{"compound": "NbMo₂CrN₄", "space_group": "P2/m", "method": "AM05", "remark": "doubtful: it includes the strain energy of another functional's geometry", "formation energy [eV per atom]": -0.85}
{"compound": "Ga2AlN3", "space_group": "I-4m2", "method": "LDA", "volume [Å³ per atom]": 10.9}
{"compound": "CaPbO3", "space_group": "I4/mcm", "method": "r2SCAN", "remark": "doubtful", "theoretical band gap [eV]": 0.50}
{"compound": "2H-tungsten diselenide", "space_group": "P6₃/mmc", "system": "+3.6% biaxial strain parallel to (0001)", "method": "GFN1-xTB (tight binding)", "theoretical band gap [eV]": 1.08, "measured": "unstrained WSe2 (2H, P63/mmc): band gap 1.2 eV"}
{"compound": "LaYAl₂O₆", "space_group": "R32", "system": "+1.2% [11-20] uniaxial strain", "method": "PBEsol", "long-wavelength refractive index (mean over directions)": 2.125}
{"compound": "InNaO", "space_group": "P4/mmm", "method": "SevenNet-0 (machine-learned potential)", "volume [Å³ per atom]": 17.4}
{"compound": "Sn₂GeSi₃N₈", "space_group": "Pm", "method": "r2SCAN", "theoretical smallest direct gap [eV]": 2.302}
{"compound": "Co₃NiGeSi₃", "space_group": "R3", "system": "(0001) in-plane biaxial strain of +2%, no out-of-plane cell relaxation", "method": "GFN1-xTB (tight binding)", "energy relative to the unstrained cell [meV/atom]": 10.67, "mean in-plane stress, positive in tension [GPa]": 6.611}
{"compound": "Sc₂AlN₃", "space_group": "P-3m1", "system": "+2.4% uniaxial deformation along [0001], cell otherwise fixed", "method": "PBE", "hole mass (harmonic mean over directions) [m_e]": 0.431, "energy relative to the unstrained cell [meV/atom]": 8.376, "uniaxial stress, positive in tension [GPa]": 10.81}
{"compound": "eta-AuSn₄", "space_group": "Ccce", "system": "with the lattice vectors of PtSn₄", "method": "PBE", "mean distance to the nearest neighbour [Å]": 2.856, "mean distance from the Au site to its 8 nearest neighbours [Å]": 2.879}
{"compound": "Hg₃S₂Se", "space_group": "R3", "method": "mBJ", "theoretical band gap [eV]": 0.44}
{"compound": "MgAs₂O₆", "space_group": "P-42₁m", "method": "PBEsol", "energy relative to the P42/mnm order [meV/atom]": 76.06}
{"compound": "WMo₃Se₄Te₄", "space_group": "Pm", "method": "rev-vdW-DF2", "lattice constant a [Å]": 5.916, "lattice constant b [Å]": 3.420, "lattice constant c [Å]": 13.63, "density [g/cm³]": 7.813, "mean distance to the nearest neighbour [Å]": 2.605, "β of the conventional cell [°]": 90.02}
{"compound": "α-magnesium hydride", "system": "under 16 GPa", "method": "PBE", "change in volume [%]": -19.93}
{"compound": "CZTSe (Cu₂ZnSnSe₄)", "space_group": "Pmm2", "method": "PBE", "energy relative to the I-42m order [meV/atom]": 23.26}
{"compound": "cubic YSn₃", "system": "-1.2% [111] uniaxial strain", "method": "optB88-vdW", "remark": "doubtful", "density of states within about 0.2 eV of the Fermi level [states/eV per atom]": 0.521}